r2SCAN predicts that monoclinic yttrium orthoniobate has a hole mass (harmonic mean over directions) of 1.824 m_e.
WC predicts that rhombohedral GaAlO₃ in R3m, no. 160 (+1.6% equibiaxial strain in (11-20), other strain components zero) has a hole mass (harmonic mean over directions) of 0.730 m_e.
PBEsol gives rock-salt ScN in Fm-3m (at 10 GPa) a volume of 10.7 Å³ per atom. Experiment gives ScN (Fm-3m) at ambient pressure a volume of 11.39 Å³/atom (diffraction).
GFN1-xTB (tight binding) predicts that hexagonal MoSSe in P-6m2, no. 187 (+2% (0001) biaxial strain) (remark: doubtful: it relaxed to a cell whose proportions differ from the given one's by over 8%) has a volume of 19.6 Å³ per atom.
MACE-MPA-0 (machine-learned potential) predicts that tetragonal BaNi₂PAs in P4mm, no. 99 (+0.8% axial strain in the [110] direction) has an energy relative to the unstrained cell of 0.317 meV/atom and a uniaxial stress, positive in tension of 0.654 GPa.
PBEsol predicts that InAsAl2N4 in P-42m has a volume of 12.7 Å³ per atom.
PET-OMat-S (machine-learned potential) predicts that trigonal ScInAlN₃ in P3m1, no. 156 has a lowest optical phonon at the zone centre (negative if imaginary) of 75.39 cm⁻¹.
PBE+D3(BJ) gives rhombohedral ordered Bi₂S₁.₅Te₁.₅ in R3m, no. 160 (+0.5% (0001) biaxial strain) (remark: doubtful: the gap is so narrow that the bands may be inverted) an electron effective mass of 0.25 electron masses.